When a freestanding sheet of molybdenum(IV) sulfide (MoS<sub>2</sub>) is calculated with DFT-PBEsol, the calculated E<sub>g</sub>^dir is 1.683 eV.

We ran GLLB-SC on ordered In0.25Ga0.25Al0.5N in Cm, #8 (under uniaxial strain of +4.5% in the [001] direction) and found that its calculated E<sub>g</sub>^dir is 2.492 eV.

When ScAlN2 in R-3m is calculated with DFT (LDA), the calculated E<sub>g</sub>^dir is 2.447 eV.

When BeO (P63mc) is measured, the band gap is 10.6 eV (wurtzite). We ran HSE06@PBE on α-beryllia and found that its calculated E<sub>g</sub>^dir is 9.287 eV.

When Mg<sub>2</sub>Ge<sub>2</sub>N<sub>3</sub>Cl<sub>3</sub> in R3 (ε<sub>biax</sub> = +3.6% in the (10-10) plane) is calculated with DFT-HSE06, the calculated E<sub>g</sub>^dir is 2.899 eV.

We ran GW (G0W0@PBEsol) on alpha-lithium nitride (ε<sub>biax</sub> = +1% in the (0001) plane) and found that its calculated E<sub>g</sub>^dir is 2.044 eV.

We ran optB88-vdW on Sr<sub>3</sub>ZrHf<sub>2</sub>O<sub>9</sub> in P4/mmm (ε<sub>biax</sub> = -1.5% in the (001) plane) and found that its calculated E<sub>g</sub>^dir is 3.828 eV.

Experimentally, unstrained ZrTiO4 (alloy, Pbcn) has a band gap of 3.65 eV (diffuse reflectance at room temperature). We ran GW (G0W0@PBEsol) on ZrTiO4 in Cmmm (+2% biaxial strain in the (001) plane) and found that its calculated E<sub>g</sub>^dir is 3.671 eV.

We ran DFT-HSE06 on InAlO3 in R3c and found that its calculated E<sub>g</sub>^dir is 3.856 eV.

We ran DFT-PBEsol on MgCdZnTe<sub>3</sub> in P3m1 and found that its calculated E<sub>g</sub>^dir is 0.814 eV.

When unstrained Si3N4 (γ, spinel, Fd-3m) is measured, the band gap is 5.05 eV. We ran HSE06@PBE on γ-Si3N4 in Fd-3m (+1.6% biaxial strain in the (110) plane, other dimensions held) and found that its calculated E<sub>g</sub>^dir is 4.465 eV.

We ran GW (G0W0@PBE) on SnPtS4 in P2/m (-1% biaxial strain in the (100) plane) and found that its calculated E<sub>g</sub>^dir is 2.003 eV.

When GeSi3 in P2/m (-0.5% uniaxial strain along [100]) is calculated with HSE06@PBE, the calculated E<sub>g</sub>^dir is 0.937 eV.

When half-Heusler HfPdSn is calculated with DFT (LDA), the calculated E<sub>g</sub>^dir is 1.293 eV.

We ran PBE+D3(BJ) on cubic caesium lead iodide (pressure: 1 GPa) and found that its calculated E<sub>g</sub>^dir is 0.877 eV.

When ordered Sc<sub>0.5</sub>In<sub>0.5</sub>N in P4/mmm is calculated with DFT (LDA), the calculated E<sub>g</sub>^dir is 0.988 eV.

When ordered GaSe<sub>0.875</sub>S<sub>0.125</sub> in P3m1 is calculated with PBE0@PBE, the calculated E<sub>g</sub>^dir is 2.151 eV.

When unstrained BaTiO3 (Pm-3m) is measured, the band gap is 3.41 eV (thermal gap from high-temperature equilibrium conductivity (above 600 C), conductivity minimum vs PO2). When cubic BaTiO3 in Pm-3m (+5.4% shear strain between [110] and [001]) is calculated with mBJ, the calculated E<sub>g</sub>^dir is 2.598 eV.

Experiment gives In0.5Ga0.5As (alloy, F-43m) a band gap of 0.72 eV (polycrystal, 300 K, direct, n = 5e16 to 2.5e18 cm-3, photoconductivity). We ran vdW-DF-cx on ordered In<sub>0.5</sub>Ga<sub>0.5</sub>As in Cm (uniaxial strain ∥ [100]: -1.2%) (remark: doubtful: the gap is so narrow that the bands may be crossed or inverted) and found that its calculated E<sub>g</sub>^dir is 0.025 eV.

When GeSi5C6 in P31m (on the lattice of SnSi5C6) is calculated with RPBE, the calculated E<sub>g</sub>^dir is 2.555 eV.

When a freestanding sheet of ordered In<sub>0.5</sub>Ga<sub>0.5</sub>Se (uniaxially strained by +2% along a shortest lattice vector) is calculated with HSE06@PBE, the calculated E<sub>g</sub>^dir is 2.380 eV.

In experiments on MgSnN2 (alloy, Fm-3m), the band gap is 2.3 eV. We ran HSE03 on magnesium tin nitride (MgSnN<sub>2</sub>) in R3m and found that its calculated E<sub>g</sub>^dir is 0.663 eV.

When GaAl<sub>2</sub>Sb<sub>3</sub> in P3m1 (ε<sub>biax</sub> = +1.6% in the (10-10) plane) is calculated with GW (G0W0@PBE), the calculated E<sub>g</sub>^dir is 0.876 eV.

We ran vdW-DF-C09 on Mg<sub>4</sub>SnSiO<sub>8</sub> in F-43m and found that its calculated E<sub>g</sub>^dir is 3.199 eV.